Simulation summary

According to PET-OMAD-S (machine-learned potential), Cu₃Zn₂Al₅ in Cm (-2.4% uniaxial strain along [001]) has a volume of 14.4 Å³/atom.
At the DFT (PBEsol) level, Pb₂LaNbO₆ in Pmm2 (-1% uniaxial strain along [001]) shows an electron effective mass of 0.40 m_e.
According to DFT (PBEsol), thortveitite-type Mg₂As₂O₇ (+0.8% uniaxial strain along [100]) (remark: without LO-TO splitting) has a highest zone-center phonon of 967 cm-1. Experimentally, unstrained Mg2As2O7 (C2/m) has a highest zone-centre phonon of 1006 cm⁻¹ (powder, highest infrared absorption maximum).
According to DFT (PBE), rutile SnO2 in P42/mnm (remark: doubtful) has a static dielectric constant of 12.8. In experiments on SnO2 (P42/mnm), the static permittivity is 12.5.
According to PET-OMAD-S (machine-learned potential), HfZr₃C₂N₂ in Cm has a shear modulus (Hill average) of 154.3 GPa and a Young's modulus (Hill average) of 378.8 GPa.
According to PET-MAD-S 1.6 (machine-learned potential), LiBiPb₂O₆ in R3 (-1.5% biaxial strain in the (0001) plane, other dimensions held) has an energy relative to the unstrained cell of 4.749 meV/atom and a mean in-plane stress, positive in tension of -3.733 GPa.
At the DFT (PBEsol) level, ZrNbCu₂ in Pmma shows a density of states at the Fermi level of 1.201 states/eV per atom.
At the PBE+D3(BJ) level, Ti3S2Se4 in P3m1 shows a volume of 19.7 Å³/atom.
According to DFT (PBEsol), Cd₃F₂Br₂Cl₂ in Fmmm (+1% uniaxial strain along [010]) has an energy relative to the unstrained cell of 0.343 meV/atom and a uniaxial stress, positive in tension of 0.386 GPa.
At the DFT (PBE) level, MnP-type PdGe (-0.75% uniaxial strain along [001]) shows a volume of 16.6 Å³/atom. In experiments on unstrained PdGe (Pnma), the volume is 15.75 Å³/atom (diffraction).
At the DFT (PBEsol) level, In₂GaAlS₆ in P6̄m2 shows a volume of 20.7 Å³/atom.
At the PET-OMat-S (machine-learned potential) level, WMo₂N₃ in P3̄m1 shows a volume of 10.1 Å³/atom.